Crystal & Symmetry & Case & Theory & Result & expt. \\
\hline
hexagonal LaCu$_{4}$Al$_{6}$ & P$\bar{6}$m2, hexagonal & - & r2SCAN & net moment 0.00 μB/atom & - \\
orthorhombic NiPdSi$_{2}$ & Pmn2$_{1}$, orthorhombic & - & r2SCAN & mean energy of a set of vacancies 0.90 eV & - \\
monoclinic AgIrS$_{2}$ & P2$_{1}$/m, monoclinic & - & G0W0 with spin-orbit coupling & calculated band gap 1.56 eV & - \\
orthorhombic Mg$_{2}$ZnS$_{3}$ & Cmc2$_{1}$, orthorhombic & - & the study of doping limits (r2SCAN, against HSE06's band edges) & n-type doping limit below the conduction-band bottom 0.28 eV; p-type doping limit above the valence-band top 0.21 eV & - \\
monoclinic Sc$_{2}$Ti$_{2}$O$_{7}$ & C2/m, monoclinic & - & HSE06 & calculated least direct gap 5.58 eV & - \\
o-Zr$_{3}$N$_{4}$ & - & - & r2SCAN & elongation of the equilibrium shape 1.016; flatness of the equilibrium shape 1.08; share of the equilibrium shape on its main form of face 26 %; mean surface energy of the equilibrium shape 1.76 J/m²; formation energy of a 5 nm particle -1.631 eV per atom; sphericity of the equilibrium shape 0.94 & - \\
rhombohedral Ba$_{24}$Bi$_{15}$NbO$_{64}$ & R3m, rhombohedral & - & HSE06 & calculated band gap with spin-orbit coupling 3.03 eV & - \\
tetragonal LiAlSiO$_{4}$ & I$\bar{4}$, tetragonal & - & r2SCAN & density 2.60 g/cm³; cohesive energy 6.02 eV/atom & LiAlSiO4 (low eucryptite, trigonal): density 2.67 g/cm³ (293 K) \\
monoclinic CuPt$_{2}$S$_{4}$ & P2/m, monoclinic & - & r2SCANh & energy of formation -0.47 eV/atom & - \\
monoclinic Bi$_{11}$CrF$_{36}$ & C2, monoclinic & (0 0 1) face & PBEsol & surface energy 0.23 J/m2 & - \\
hexagonal NdPdP & P6$_{3}$/mmc, hexagonal & - & r2SCAN & volume 20.2 Å³/atom & volume 19.54 Å³/atom (293 K, diffraction) \\
ilmenite-type MnGeO$_{3}$ & - & (0001) face & the study of adsorption in HSE06+D4 (starting from r2SCAN's structures) & adsorption energy of OH by HSE06+D4 0.57 eV & - \\